First-principles data

PBEsol gives the Gd-La-Pt compound GdLaPt4 (F-43m, No. 216) a cell volume per atom of 18.9 A^3/atom.
Measurements on CdTe (F-43m) find a volume of 34.01 Å³/atom (diffraction). Stillinger-Weber (force field) gives hexagonal cadmium telluride a cell volume per atom of 34.0 A^3/atom.
PBEsol gives nickel vanadium bismuth oxide (NiVBiO6) (Cc, No. 9) a cell volume per atom of 13.7 A^3/atom.
PBEsol gives Mg5ZnO6 (P31m) (at 5 GPa) a cell volume per atom of 11.4 A^3/atom.
In the lab, unstrained Rb2PtS2 (Immm) shows a volume of 26.33 Å³/atom (diffraction). PBE predicts that rubidium platinum sulfide (Rb2PtS2) (Immm, No. 71) (-2.4% strain applied along the [100] axis) has a cell volume per atom of 26.9 A^3/atom.
PBEsol predicts that GeI3Na (Pm-3m, No. 221) has a cell volume per atom of 38.1 A^3/atom.
PBE predicts that tin silicide (Sn3Si) (R3m, No. 160) has a cell volume per atom of 32.3 A^3/atom.
PET-OMAD-S+D3(BJ) (machine-learned potential) predicts that Br3ISr2 (P-6m2, No. 187) has a cell volume per atom of 45.7 A^3/atom.
PBE predicts that the Lu-Pt-Sn compound LuPtSn (P-62m, No. 189) ((0001) biaxial strain, ε = +1%) has a cell volume per atom of 21.4 A^3/atom.
SevenNet-l3i5 (machine-learned potential) predicts that CaPt5 (P6/mmm) has a cell volume per atom of 18.6 A^3/atom.
r²SCAN+rVV10 gives indium gallium arsenide (In4GaAs5) (R3m, No. 160) a cell volume per atom of 27.1 A^3/atom.
Measurements on YTaO4 (P2/c) at ambient pressure find a volume of 12.25 Å³/atom (diffraction). PBEsol gives YTaO4 (P-4m2) (at 4.5 GPa) a cell volume per atom of 11.0 A^3/atom.
In experiments on unstrained Ta2O5 (Pmmm), the volume is 12.73 Å³/atom (diffraction). PET-OMAD-S (machine-learned potential) predicts that tantalum pentoxide (Cmmm, No. 65) ((001) biaxial strain, ε = -1.5%) has a cell volume per atom of 13.4 A^3/atom.
r2SCAN predicts that InGa2P2As (P3m1) (at 4 GPa) has a cell volume per atom of 21.8 A^3/atom.
PBEsol gives LaScTiBiO6 (Pm) (at 2 GPa) a cell volume per atom of 13.8 A^3/atom.
In the lab, TaN (P6/mmm) shows a volume of 11.31 Å³/atom (diffraction). PBEsol predicts that tantalum nitride (P63/mmc, No. 194) has a cell volume per atom of 10.6 A^3/atom.
PBEsol gives Fe3Co2 (Fmmm) a cell volume per atom of 10.9 A^3/atom.
PBEsol predicts that O4SiW (F-43m, No. 216) has a cell volume per atom of 22.2 A^3/atom.
PET-OMAD-S (machine-learned potential) predicts that Al3GaP4 (P-43m) has a cell volume per atom of 20.4 A^3/atom.
BLYP predicts that Si7C3 (R3m) (+0.75% biaxial strain in the (0001) plane) has a cell volume per atom of 14.9 A^3/atom.
rev-vdW-DF2 predicts that titanium molybdenum sulfide (TiMo3S8) (P-6m2, No. 187) ((0001) biaxial strain, ε = -1%) has a cell volume per atom of 18.0 A^3/atom.
PBEsol gives B2N6Sc3Y (Cm, No. 8) ((100) biaxial strain, ε = -2%) a cell volume per atom of 14.1 A^3/atom.
PBE gives lanthanum nickel tin oxide (La2NiSnO6) (P21/c, No. 14) a cell volume per atom of 13.3 A^3/atom.
PBE+D3(BJ) gives Ga4Se3Te (P3m1, No. 156) a cell volume per atom of 25.9 A^3/atom.
MACE-MPA-0 (machine-learned potential) predicts that calcium zirconium titanium oxide (Ca2ZrTiO6) (Pmm2, No. 25) has a cell volume per atom of 14.3 A^3/atom.
PET-OMat-S (machine-learned potential) predicts that CoPtNi2 (R-3m) has a cell volume per atom of 12.3 A^3/atom.
LDA gives zirconium molybdenum nitride (ZrMoN2) (P-3m1, No. 164) (-2% strain applied along the [1-100] axis) a cell volume per atom of 10.6 A^3/atom.
AM05 gives wurtzite GaSb (P63mc) a cell volume per atom of 29.2 A^3/atom.
Experimentally, unstrained ZnS (4-layer polytype, P63mc) has a volume of 19.81 Å³/atom (diffraction). r2SCAN predicts that ZnS (P3m1) (+0.8% uniaxial strain along [1-100]) has a cell volume per atom of 19.6 A^3/atom.
As measured, ScP (Fm-3m) has a volume of 18.74 Å³/atom (diffraction). PET-OMat-S (machine-learned potential) gives scandium phosphide (Fm-3m, No. 225) a cell volume per atom of 18.8 A^3/atom.
PET-OMat-S (machine-learned potential) predicts that tantalum tungsten carbide (TaWC) (P3m1, No. 156) has a cell volume per atom of 13.3 A^3/atom.
LDA predicts that Y3InP4 (Pm-3m) has a cell volume per atom of 21.4 A^3/atom.